With GGA-PBEsol, we obtain for Al5P3As2 (space group R3m) (+1.5% biaxial strain in the (0001) plane) a volume per atom of 21.9 Å^3/atom.
Calculations on hexagonal HoEuNi8B2 (space group P6/mmm) with PBE+U yield a volume per atom of 12.6 Å^3/atom.
Calculations on orthorhombic ordered AlP0.25As0.75 (space group Pmm2) (under biaxial strain of +3% in the (001) plane) with GGA-PBEsol (remark: doubtful) yield an average high-frequency dielectric constant of 9.466 and an orientationally averaged refractive index in the long-wavelength limit of 3.077.
In experiments on unstrained GeS0.5Se0.5 (alloy, Pnma), the smallest direct gap is 1.38 eV (polarised absorption and photoreflectance). Calculations on monoclinic ordered GeS0.5Se0.5 (space group P21/m) (-2.4% strain applied along the [100] axis) with HSE06@PBE yield a computed minimum direct band gap of 1.423 eV.
With GGA-PBE, we obtain for a sheet of TaSe2 an E_vac − E_F of 5.37 eV.
In experiments on GaP (F-43m), the formation enthalpy is -101 kJ/mol. With GGA-PBEsol, we obtain for hexagonal GaP a ΔE_f of -0.40 eV/atom.
Calculations on rhombohedral Th3Au4 (space group R-3) with r2SCAN+SOC yield a density of electronic states g(E) within roughly 0.4 eV on either side of the Fermi level of 0.854 states/eV per atom.
Calculations on orthorhombic TaWRu2Co2 (space group Imm2) with WC yield a density of electronic states g(E) within roughly 0.2 eV on either side of the Fermi level of 1.436 states/eV per atom, a near-E_F spin polarization of -1.56 % and a highest spin magnetic moment among all atomic sites of 0.265 μ_B.